Computed values

Compound & Space group & System & Functional & Remark & Result & experiment \\
\hline
Zr$_{5}$Pb$_{3}$ intermetallic & P6$_{3}$/mcm & - & revPBE+D3 & - & unit cell dimension a 8.521 Å; cell length c 5.761 Å & a = 8.529, c = 5.864 Å (D8_8) \\
schafarzikite (FeSb$_{2}$O$_{4}$) & - & - & PBE+D3 & D3 may have made this false & highest vibrational frequency at Γ including longitudinal-transverse optical splitting 686 1/cm & - \\
InP (indium monophosphide) & - & structure from r2SCAN with the rVV10 vdW correction & CAM-B3LYP & - & theoretical direct gap E$_{g}$^dir 3.71 eV & band gap 1.42 eV \\
Li$_{2}$In$_{2}$GeSe$_{6}$ & Cc & - & r2SCANh & - & unit cell dimension a 12.840 Å; lattice parameter b 7.525 Å; cell length c 12.765 Å; interaxial angle β 109.72 ° & a = 12.723, b = 7.453, c = 12.67 Å (single crystal, 296 K, single-crystal diffraction, on the paper's own axes) \\
Bi2I4O13 & P212121 & - & DFT (PBE) & - & average volume per atom 17 Å^3/atom & volume 15.62 Å³/atom (163 K, diffraction) \\
reedmergnerite (NaSi$_{3}$BO$_{8}$) & - & - & BLYP & - & bulk modulus K 67 GPa & bulk modulus 69.8 GPa (triclinic feldspar, B ordered in T1o, single crystal, 300 K, high-pressure single-crystal X-ray diffraction) \\
B2 MgAg & Pm$\bar{3}$m & - & r2SCAN0 & - & unit cell dimension a 3.308 Å & a = 3.305 Å (CsCl type (B2)) \\
cubic double perovskite strontium aluminum niobate & - & - & PBE+D3 & - & theoretical electronic band gap 3.1 eV & - \\